Calculated properties

compound; symmetry; case; method; remark; result; measured
WMoSe2Te2; Cm; sheet, 3 layers; rVV10; -; m_e* 0.53 m_e; -
(101) Ta3WMo2 surface; P4/mmm, #123; slab thickness = 9.1 Å; SevenNet-0 (machine-learned potential); -; E_surf 3.1 J/m2; -
(11-20) PdNi7 surface; R-3m, #166; slab thickness = 5.0 Å; r²SCAN; -; electron work function 4.4 eV; -
(110) HgZnSSe surface; P222_1, #17; slab thickness = 8.1 Å; HISS; -; calculated band gap E_g 2.6 eV; -
KLi6BiO6; R-3m, #166; neutral Li vacancy, simulation box of 28 atoms; PBEsol; -; "calculated largest E_g near the Fermi energy 2.724 eV; calculated HOMO-LUMO energy gap ΔE_HL 0.000 eV"; -
Cs2SnBr3ClI2; Fmm2, #42; -; rSCAN; doubtful: it includes the strain energy of another functional's geometry; alloy formation enthalpy from the I4/mmm parent compounds Cs2SnBr4I2 and Cs2SnCl4I2 1.583 meV atom⁻¹; -
Mg3ZrIr4; P4/mmm, #123; -; MS-B86bl; -; average DOS within approximately ±0.4 eV of the Fermi level 0.428 states/eV per atom; -
A15 Ti3Au; -; -; r2SCAN+SOC; -; average DOS within approximately ±0.4 eV of the Fermi level 0.997 states/eV per atom; -
Co2ZnSn4; R-3m; (10-11) surface, 7.2 Å film; r2SCAN+rVV10; -; E_surf 1.1 J/m2; -
(11-20) CoAg surface; P3m1, #156; slab thickness = 8.1 Å; PBEsol; -; electron work function 4.3 eV; -
(100) Sr3Ga4 surface; Immm, #71; slab thickness = 4.3 Å; HSE06; doubtful: it includes the strain energy of another functional's geometry; E_surf 0.7 J/m2; -
Bi2Te2Se; Cm, #8; -; optB86b-vdW; -; atomic volume 33 Å^3/atom; -
(110) SrMg2Bi2 surface; C2/m, #12; slab thickness = 9.0 Å; HSE06; -; VBM depth below vacuum 4.6 eV; -
antiperovskite Ca3SnO; Pm-3m, #221; -; HSE06; -; "energy at which optical absorption first reaches 10 per micrometre 0.630 eV; optical reflectance for 589 nm light 33.48 %; optical constant n at 589 nm 2.887; absorption index k at 589 nm 1.500; optical constant n at 193 nm 1.195; absorption index k at 193 nm 1.685"; -
YPt6B2; P-31m, #162; substitutional Ga on the B site, on 1 of 6 sublattice sites; r²SCAN; -; "a-axis length 5.559 Å; c-axis length 5.670 Å; mean dopant-site bond length (CN = 6) 2.372 Å; change in average atomic volume 3.091 %"; -
Ag10Cu3Au; Pm, #6; -; EAM (force field); -; "isotropic aggregate V_S 1.742 km/s; θ_D from the mean sound velocity 231.4 K"; -
Ga5Al2As6Sb; R3m; -; r²SCAN; -; "a-axis length 4.060 Å; c-axis length 69.68 Å"; -
chalcopyrite zinc silicon diarsenide; -; substitutional Te on the As site, on 1 of 16 sublattice sites; HSE06; doubtful: it includes the strain energy of another functional's geometry; energy of substitution 1.6 eV; -
Al4ZrTiO10; Amm2, #38; -; optB88-vdW; -; "calculated largest E_g near the Fermi energy 3.330 eV; calculated HOMO-LUMO energy gap ΔE_HL 3.330 eV"; -
lithium niobate-type zinc metagermanate; -; substitutional B on the Ge site, on 1 of 8 sublattice sites; HSE06; doubtful: it includes the strain energy of another functional's geometry; energy of substitution 1.6 eV; -
scheelite-type yttrium vanadate; -; -; BLYP; -; "calculated largest E_g near the Fermi energy 2.946 eV; calculated HOMO-LUMO energy gap ΔE_HL 2.946 eV"; YVO4 (I41/amd): band gap 3.78 eV (optical absorption)
Ta2WRu; Fm-3m, #225; -; rSCAN; doubtful; average DOS within approximately ±0.4 eV of the Fermi level 0.389 states/eV per atom; -
(100) CaTiN2 surface; Pmmn, #59; slab thickness = 3.6 Å; PBEsol; -; VBM depth below vacuum 3.4 eV; -
GaSF; -; neutral S vacancy in a sheet, 48-atom cell; HSE06; -; "calculated largest E_g near the Fermi energy 2.888 eV; calculated HOMO-LUMO energy gap ΔE_HL 2.888 eV"; -